formula; symmetry; case; method; remark; result; experimental value
In3GaS4; -; sheet, -0.5% biaxial strain in its plane; PBEsol; -; "directionally averaged hole effective mass (harmonic mean) 3.100 m_e; ΔE vs. the undeformed cell 0.656 meV atom⁻¹; mean normal membrane stress (tension positive) -0.449 N/m"; -
Sc2PbSnO6; R3; +2.25% shear strain between [1-100] and [11-20]; PBEsol; -; "mean NN distance 2.094 Å; minimum distance from Sc to its nearest neighbors 2.029 Å; d_max from Sc to its first coordination shell 2.247 Å"; -
IrSi2V; No. 26; -; MACE-MPA-0 (machine-learned potential); -; "isotropic shear modulus μ (Hill approximation) 36.93 GPa; VRH Young's modulus 103.5 GPa; isotropic Poisson ratio (VRH) 0.401; polycrystalline longitudinal sound velocity 4.865 km s⁻¹; S-wave velocity of the polycrystalline material 1.980 km s⁻¹; elastic-constant Debye temperature T_D 282.4 K"; -
N8Si3Zr3; No. 166; -; PET-MAD-S 1.6 (machine-learned potential); without LO-TO splitting; highest Γ-point phonon frequency 855 cm^-1; -
PdIr2Si3; P4mm; -; SevenNet-l3i5 (machine-learned potential); doubtful: it relaxed to a cell whose proportions differ from the given one's by over 8%; "stiffness matrix element C11 197.2 GPa; stiffness matrix element C12 251.1 GPa; stiffness matrix element C13 183.5 GPa; stiffness matrix element C33 288.1 GPa; stiffness matrix element C44 55.86 GPa"; -
Al2AsB2N2P; No. 187; +3.6% shear strain between [11-20] and [0001]; PBE+D3(BJ); -; lowest optical-branch frequency at the BZ center (negative for an imaginary mode) -101.5 cm^-1; -
rock-salt ClCs; No. 225; +2% biaxial strain in the (001) plane, other dimensions held; PBEsol; -; low-frequency dielectric constant 7; unstrained ClCs (Pm-3m): static permittivity 7.2
AsCo2S2Sb; No. 4; +0.8% biaxial strain in the (001) plane; PBE; -; "unit-cell edge length a 5.762 Å; unit cell dimension b 5.766 Å; c-axis lattice parameter 5.710 Å; density 6.630 g/cm^3; mean NN distance 2.344 Å; minimum distance from As to its nearest neighbors 2.393 Å"; -